Calculated properties

- WVSi3C5 (P3m1): RPA@r2SCAN formation energy 0.1 eV per atom
- Sn7S2Se2Te3 (C2/m), -1.5% axial strain in the [100] direction: PET-OMAD-S (machine-learned potential) volume 27 Å³ per atom
- Hg2PbSiP4 (I-4): DFT-r2SCAN volume 24 Å³ per atom
- MnFe8Pt3Pd4 (P4mm): DFT-PBEsol elastic constant C13 154.1 GPa, elastic constant C33 278.4 GPa, elastic constant C44 123.5 GPa, largest spin moment on one atom 3.022 μB, Poisson's ratio (Hill average) 0.294, longitudinal speed of sound in a polycrystal 5.277 km/s
- Rb2MoOCl5 (I4mm): PBEsol+U+SOC net magnetic moment 0.1 μB per atom
- LiLa2FeO6 (R-3), +1.5% uniaxial strain along [0001]: DFT-PBEsol (remark: not the ground state) volume 11 Å³ per atom
- MnPd7 (Cmmm): DFT-r2SCAN density of states within about 0.2 eV of the Fermi level 0.938 states/eV per atom, spin polarisation near the Fermi level -40.89 %, largest spin moment on one atom 4.130 μB
- Ta3Cr5 (Cmmm), -1.5% axial strain in the [010] direction: OFR2 density of states within about 0.2 eV of the Fermi level 0.697 states/eV per atom, energy relative to the unstrained cell 1.797 meV/atom, uniaxial stress, positive in tension -2.759 GPa
- silver gallium disulfide (Amm2): DFT-r2SCAN density 4.641 g/cm³, mean distance to the nearest neighbour 2.323 Å, lattice constant a 8.052 Å, lattice constant b 7.689 Å, lattice constant c 11.18 Å, mean distance from the Ga site to its 4 nearest neighbours 2.349 Å [experiment: AgGaS2 (chalcopyrite, I-42d): density = 4.72 g/cm³ (X-ray)]
- Ge2MgSSe2 (P-3m1): DFT-HSE06 theoretical smallest direct gap 0.861 eV
- trilithium niobate (P2/c): DFT-r2SCAN volume 9 Å³ per atom [experiment: Li3NbO4 (C2/m): volume = 9.48 Å³/atom (300 K, diffraction)]
- RbVCl6 (C2/m): DFT-HSE06 formation energy -1.3 eV per atom